compound	symmetry	system	functional	remark	result	experiment
Ba2MnO3	C2/c	-	MGGAC	not the ground state	maximum local spin moment 4.359 Bohr magnetons	-
wolframite NiWO4	-	-	r²SCAN+rVV10	not the ground state	maximum local spin moment 1.674 Bohr magnetons	ordered moment 2.25 μB (for Ni, by neutron diffraction, on a single crystal)
CaMnAsH	P4/nmm	(100) face, 3.8 Å film	PBEsol+SOC	-	maximum local spin moment 3.036 Bohr magnetons; maximum absolute local orbital moment 0.030 Bohr magnetons	-
TlCdCrCl6	P312	-	GAM	-	maximum local spin moment 3.117 Bohr magnetons	-
SrVO3	P21/m	(010) face, 5.9 Å film	HSE	-	maximum local spin moment 0.802 Bohr magnetons	-
UCd2O5	C2/c	U_i×, 32-atom cell	GGA-PBEsol	doubtful	maximum local spin moment 1.178 Bohr magnetons	-
BaMnP2Se8	P-3	-	HSE	-	maximum local spin moment 3.806 Bohr magnetons	-
LiNi2IO6	R3	-	GGA-PBEsol	-	maximum local spin moment 1.328 Bohr magnetons	-
BaOsF6	R-3	(11-20) face, 3.7 Å film	GGA-PBEsol	-	maximum local spin moment 1.121 Bohr magnetons	-
inverse spinel CuGa2O4	Imma	-	vdW-DF2	-	maximum local spin moment 0.603 Bohr magnetons	-
VPtSSe3	Cm	nanosheet, 2 layers	HSE06+D3(BJ)	-	maximum local spin moment 1.308 Bohr magnetons	-
CrTiSiN	R3m	(11-20) face, 8.7 Å film	r²SCAN	doubtful	maximum local spin moment 2.846 Bohr magnetons	-
Mn3Se4Te2	P3m1	neutral Te-on-Se antisite (site 1 of 4), 36-atom cell	HISS	-	maximum local spin moment 4.094 Bohr magnetons	-
Ca2Ru3O8	P1	-	TASK	-	maximum local spin moment 1.635 Bohr magnetons	-
Pd9NiSn2	P4/mmm	Pb_Sn, 1 in 4	WC	doubtful	maximum local spin moment 0.701 Bohr magnetons	-
GdCuO2	-	(11-20) film, about 7 Å thick (on the ordered crystal's own axes), with Ga for the outermost Gd	r²SCAN	-	maximum local spin moment 6.921 Bohr magnetons	-